Computed values

ordered Sc₀.₇₅In₀.₂₅N (space group Pm-3m, no. 221), -2.4% biaxial (001) strain at constant perpendicular cell length by mBJ -> computed smallest direct gap 1.674 eV
wurtzite SiGe (space group P63mc) by PBEsol -> computed smallest direct gap 0.316 eV
W₂MoO₉ (space group P4/mmm, no. 123) by LDA -> energy of formation -2.5 eV per atom
rhombohedral trinickel disulphide, biaxially strained by -3% in the (0001) plane by PBE -> computed band gap 0.0 eV [observed: unstrained Ni3S2 (R32): band gap = 0 eV (a metal, no gap)]
MnTe (space group P63/mmc), +1.5% biaxial strain in the (11-20) plane, other dimensions held by PBEsol (remark: doubtful) -> density of states within about 0.2 eV of the Fermi level 0.333 states/eV per atom
CuIn₂Se₃Br (space group P1, no. 1), uniaxially strained by -1% along [100] by PBE -> energy relative to the unstrained cell 0.202 meV/atom, uniaxial stress, positive in tension -0.156 GPa
TiSi₂O₆ (space group C2, no. 5), +1% biaxial (100) strain at constant perpendicular cell length by PBEsol (remark: without LO-TO splitting) -> top optical phonon 1102 cm⁻¹
NiPt (space group P-6m2, no. 187) by PBEsol -> net moment 0.5 μB per atom [observed: NiPt (disordered, Fm-3m): saturation moment per atom = 0.25 μB (disordered, vibrating sample magnetometer)]
HfMoO4F2 (space group Pmmm) by RPBE -> energy of formation -2.5 eV per atom
GeSi₂N₄ (space group Pm, no. 6), uniaxially strained by -1% along [001] by PBE -> hole mass (harmonic mean over directions) 1.186 m_e, energy relative to the unstrained cell 0.996 meV/atom, uniaxial stress, positive in tension -2.533 GPa
HfZr2TiO8 (space group P-42m), +0.75% biaxial strain in the (001) plane by PBE -> strain normal to the (001) plane -0.564 %
BaS₃ (barium trisulfide) (space group P-42₁m, no. 113) by WC -> energy of formation -1.3 eV per atom
MgCuSe₂ (space group P3m1, no. 156), [11-20], [0001] shear strain component = +4.5% by r2SCAN (remark: doubtful: it includes the strain energy of another functional's geometry) -> energy relative to the unstrained cell 1.343 meV/atom
RhCu (space group R-3m), at 12 GPa by PBE -> density of states within about 0.2 eV of the Fermi level 1.253 states/eV per atom, mean Fermi velocity 3.648 10⁵ m/s, enthalpy relative to the Cmmm structure -101.2 meV/atom
Pt₃PdGeSi₃ (space group Pm, no. 6), biaxially strained by -1.5% in the (100) plane by r2SCAN -> density of states within about 0.2 eV of the Fermi level 0.236 states/eV per atom, energy relative to the unstrained cell 5.782 meV/atom, mean in-plane stress, positive in tension -4.082 GPa
ZrNi₅ (space group F-43m, no. 216) by r2SCAN+rVV10 -> energy of formation -0.3 eV per atom [observed: formation enthalpy = -209.9 kJ/mol (powder, calorimetry)]
ordered TiSi₀.₅Ge₀.₅ (space group P-6m2, no. 187) by PBEsol -> volume 17 Å³ per atom
PbTiBr₆ (space group R3, no. 146) by PET-OMat-S+D3(BJ) (machine-learned potential) -> shear modulus (Hill average) 6.19 GPa, Young's modulus (Hill average) 15.98 GPa, elastic constant C11 23.89 GPa, elastic constant C12 12.59 GPa, elastic constant C13 5.67 GPa, elastic constant C33 20.33 GPa
PtSeTe, sheet, +1% biaxial strain in its plane by PBE+D3(BJ) (remark: doubtful) -> work function 5.0 eV
Cs₂Al₂SO₃ (space group R-3m, no. 166) by SevenNet-0 (machine-learned potential) -> energy of formation -2.2 eV per atom
cubic lead hafnium oxide, input space group Pmmm, No. 47 by revTPSS -> energy relative to the Pm-3m structure 0.00 meV/atom
cubic strontium titanium trioxide by GLLB-SC -> computed smallest direct gap 4.211 eV [observed: smallest direct gap = 3.75 eV (cubic perovskite, Γ-Γ)]
ordered ZrSe₁.₅S₁.₅, two-dimensional structure by r2SCANh (remark: doubtful) -> ionization potential 6.4 eV
cubic SrZrO3 (space group Pm-3m), at 1.5 GPa by PBE0@PBE -> computed smallest direct gap 6.286 eV
β-lithium metagallate by r2SCAN0 -> computed band gap 6.1 eV [observed: band gap = 5.2 eV]
MnHfO₃ (space group R-3, no. 148) by PBE (remark: doubtful) -> hole mass (harmonic mean over directions) 5.034 m_e
t-lanthanum orthoniobate, +1.5% biaxial (001) strain at constant perpendicular cell length by PBE -> mean distance to the nearest neighbour 1.990 Å, shortest distance from O to its first shell of neighbours 1.880 Å, longest distance from O to its first shell of neighbours 1.880 Å
CaCd₂As₂ (space group P-3m1, no. 164), biaxially strained by +1.5% in the (0001) plane by WC (remark: without LO-TO splitting) -> top optical phonon 190 cm⁻¹
MnBr₂ (manganous bromide) (space group C2/m, no. 12) by HSEsol -> largest spin moment on one atom 4.534 μB [observed: MnBr2 (trigonal, P-3m1): ordered moment = 5 μB (for Mn, 1.35 K)]
FePtPdNi (space group Pmmm), -1.2% biaxial strain in the (001) plane by EAM (force field) -> energy relative to the unstrained cell 2.079 meV/atom, mean in-plane stress, positive in tension -2.213 GPa
Al₄Te₂SeS (space group P3m1, no. 156) by MACE-MPA-0+D3(BJ) (machine-learned potential) (remark: without LO-TO splitting) -> top optical phonon 402 cm⁻¹
In₅Al₂P₂As₅ (space group R3m, no. 160) by LDA -> volume 25 Å³ per atom